[r²SCAN] LaGaBiSb (space group C2221): net spin moment = 0.00 μ_B/atom
[phonons at Γ and the response to a field (r2SCAN+rVV10)] β-NaFeO2-type lithium thiogallate: static dielectric constant used in AMSET = 7.2, effective energy of the polar optical phonons = 48 meV
[HSE06] Rh2O3(II)-type indium oxide: aa component of the lattice thermal conductivity tensor at 300 K (phonon Boltzmann equation, DFT-HSE06) = 10.82 W m-1 K-1, lattice thermal conductivity κb at 300 K from HSE06 BTE calculations = 10.87 W m-1 K-1, lattice thermal conductivity along the c axis at 300 K (BTE, HSE06) = 10.89 W m-1 K-1, MFP below which phonons contribute 50% of κ_lat at 300 K (HSE06, BTE) = 81.3 nm, average lattice thermal conductivity without isotope scattering at 300 K from the Boltzmann transport equation using HSE06 = 10.88 W m-1 K-1, Γ_4ph/Γ_total of heat-carrying modes (300 K, BTE, HSE06) = 4.0 % [measured: In2O3 (Ia-3): thermal conductivity = 13.1 W/(m K) (300 K), thermal conductivity = 15 W/(m K) (single crystal, 300 K)]
[QSGW] chalcopyrite MgSnAs₂: theoretical bandgap energy = 1.69 eV